crystal	symmetry	functional	mean atomic volume [Å^3/atom]	experiment
Nb3TaVN5	Cm	DFT (PBEsol)	10.2	-
L21 TiPd$_2$Sn	-	PET-MAD-S 1.6 (machine-learned potential)	16.5	-
Zr$_2$TaSeS$_4$Te	Cm	rVV10	24.1	-
InAl3Sb4	Cm	r2SCAN meta-GGA	30.9	-
VRu$_4$Ge$_3$	I4/mmm	r2SCAN meta-GGA	13.5	-
ordered Ag$_4$Al$_{1.5}$Ga$_{1.5}$	Pm	PET-MAD-S 1.6 (machine-learned potential)	16.8	-
gold difluoride	Cmce	vdW-DF3-opt2	15.6	-
TbNiAl2	Cmcm	DFT (PBEsol)	17.2	-
tetragonal perovskite cesium strontium chloride	-	rev-vdW-DF2	34.9	-
ordered SnSe$_{0.25}$S$_{0.25}$Te$_{0.5}$	Pm	PET-MAD-S 1.6 (machine-learned potential)	30.5	-
CrAl	P4/nmm	PET-OMat-S (machine-learned potential)	13.1	-
YZn$_3$	Pnma	r2SCAN meta-GGA	18.0	volume 18.62 Å³/atom (diffraction)
Hg2ZnSTe2	P3m1	PET-MAD-S 1.6 (machine-learned potential)	29.9	-
Ti3Mo2Zn	P4/mmm	DFT (PBEsol)	15.3	-
Zr$_2$Ni$_7$	C2/m	DFT (PBEsol)	12.5	volume 12.76 Å³/atom (diffraction)
LaO$_2$	C2/m	r²SCAN+rVV10+SOC	15.3	-